Computed values

crystal; space group; case; method; remark; result; measured
ScZrZn2; Fm-3m, No. 225; -; PET-MAD-S 1.6 (machine-learned potential); -; cell volume per atom 18.5 Å³ per atom; -
La3RhSe2; -; slab model of the (001) surface, slab thickness of about 9 Å, surface indexed in the ordered cell; LDA; -; work function φ 3.05 eV; -
Mn2NiPd; P4/mmm; -; BEEF-vdW; doubtful: it includes the strain energy of another functional's geometry; E_mix (ref. MnPd and MnNi, both P4/mmm) 50.73 meV per atom; -
YbRu2Si2; -; slab model of the (100) surface, with a thickness of about 8 Å; PBEsol; doubtful; mean density of states in a window of roughly ±0.2 eV centred on EF 1.893 states/eV per atom; -
Ti2Ru3Ni2Al3; P4mm, No. 99; (110) surface plane, slab thickness = 8.5 Å; optPBE-vdW; doubtful: it includes the strain energy of another functional's geometry; specific surface energy 2.07 J m⁻²; -
YPtCuGa2; P4/nmm; Sc substituting for Y, 1 in 6; r²SCAN; -; "a 4.104 angstrom; c lattice constant 10.44 angstrom; average distance from the impurity site to the 16 nearest atoms 3.222 angstrom; volume change per atom -0.972 %"; -
Fe4Pd5; I4/mmm; -; HSE06; doubtful: it includes the strain energy of another functional's geometry; ΔHf -0.24 eV per atom; -
SnS2 (stannic sulfide); R-3m, No. 166; -; LDA; -; "computed widest band gap in the vicinity of the Fermi level 1.206 eV; computed E_gap (HOMO-LUMO) 1.206 eV"; SnS2 (2H): band gap 2.18 eV
CrIr4; I4/m, No. 87; -; HISS; -; computed band gap Eg 0.00 eV; -
KRuO3; R-3m, No. 166; (10-11) surface plane, slab thickness = 8.9 Å; AM05; doubtful: it includes the strain energy of another functional's geometry; specific surface energy 0.49 J m⁻²; -
ScZr2Al; P4/mmm; neutral N interstitial, 32-atom cell; PBEsol; -; mean density of states in a window of roughly ±0.4 eV centred on EF 0.888 states/eV per atom; -
alpha-trizinc diphosphide; P42/nmc, No. 137; vanadium on the Zn site (site 3 of 3), 1 of 24 replaced; GW (G0W0@HSE06); doubtful; "computed widest band gap in the vicinity of the Fermi level 0.637 eV; computed E_gap (HOMO-LUMO) 0.637 eV"; undoped Zn3P2 (P42/nmc): band gap 1.5 eV
Sn2Si6C7Ge; R3m, No. 160; neutral interstitial Ge, 48-atom supercell, referenced to the pure elements; PBEsol; -; formation energy E_f 1.47 eV; -
Ba4IrO6; R-3c, No. 167; Rb on the Ba site (8-fold site), 1 of 16 replaced; PBEsol; -; substitution energy 2.68 eV; -
MgScS2; R-3m, No. 166; (10-10) surface plane, slab thickness = 10.4 Å; HSEsol; -; work function φ 4.00 eV; -
Sr2B2S5; P1, No. 1; Sb on the S site (site 5 of 5), 1 of 20 replaced; r²SCAN+D3(BJ); doubtful: it includes the strain energy of another functional's geometry; substitution energy 3.74 eV; -
LaAg5F8; I-4m2, No. 119; Au on the Ag site (site 2 of 2), 1 of 10 replaced; r²SCAN; -; "c lattice constant 7.207 angstrom; average distance from the impurity site to the 4 nearest atoms 2.399 angstrom; volume change per atom 1.543 %"; -
tetragonal silver indium disulfide; -; Co on the In site, 1 of 8 replaced; PBEsol; -; highest spin magnetic moment among all atomic sites 1.591 Bohr magnetons; -
LiInP2O7 (lithium indium pyrophosphate); P21, No. 4; Na on the Li site, 1 of 6 replaced; HSE06; -; substitution energy 0.35 eV; -
Cd3Zn5Te8; Cm, No. 8; Cl on the Te site (site 6 of 8), 1 of 24 replaced; r²SCAN; doubtful; substitution energy 0.38 eV; -
AuHgS; C2/m, No. 12; -; r²SCAN; -; computed band gap Eg 1.02 eV; -
La2Pd2Cu; Immm; (100) surface, 6.8 Å film; PBEsol; -; "average nearest-neighbor distance ⟨dNN⟩ 2.688 angstrom; slab thickness between the outermost nuclei 4.732 angstrom; min. internuclear distance 2.544 angstrom"; -
Sc2ZnAl; P4/mmm, No. 123; (110) surface plane, slab thickness = 4.7 Å; mBEEF; -; mean density of states in a window of roughly ±0.2 eV centred on EF 1.280 states/eV per atom; -
YNi2Zn3; P6/mmm; Lu substituting for Y, 1 in 6; r²SCAN+SOC; -; substitution energy 0.10 eV; -
V2Ni3; Cmcm, No. 63; (001) surface plane, slab thickness = 8.2 Å; r²SCAN; -; magnetic moment per atom 0.51 μB/atom; -
CoHfF6; Fm-3m, No. 225; Cu on the Co site, 1 of 4 replaced; PBEsol; doubtful; "mean density of states in a window of roughly ±0.4 eV centred on EF 0.472 states/eV per atom; DOS spin polarization near EF -65.11 %; total magnetic moment per cell 8.579 Bohr magnetons; highest spin magnetic moment among all atomic sites 2.705 Bohr magnetons"; -
Ga4AlP3As2; R3m, No. 160; (11-20) surface plane, slab thickness = 3.9 Å; HSE06; -; ionization potential (IP) 6.01 eV; -
Hf3VS4Se4; Pm, No. 6; freestanding sheet, 2 monolayers; LDA; -; "mean density of states in a window of roughly ±0.2 eV centred on EF 0.420 states/eV per atom; DOS spin polarization near EF 88.89 %; highest spin magnetic moment among all atomic sites 1.033 Bohr magnetons"; -
VMoO5 (vanadyl molybdate); Cm, No. 8; -; PBEsol; -; cell volume per atom 11.8 Å³ per atom; VMoO5 (P4/n): volume 13.30 Å³/atom (diffraction)
NiAlGe; F-43m, No. 216; Pd on the Ni site, 1 of 8 replaced; PBEsol; -; substitution energy -0.05 eV; -
WMoGe4; P4/mmm, No. 123; (110) surface plane, slab thickness = 9.3 Å; PBEsol; -; specific surface energy 1.93 J m⁻²; -
Ag2AuGaF6; C2/m, No. 12; (010) surface plane, slab thickness = 8.5 Å; HSE06; -; computed band gap Eg 3.26 eV; -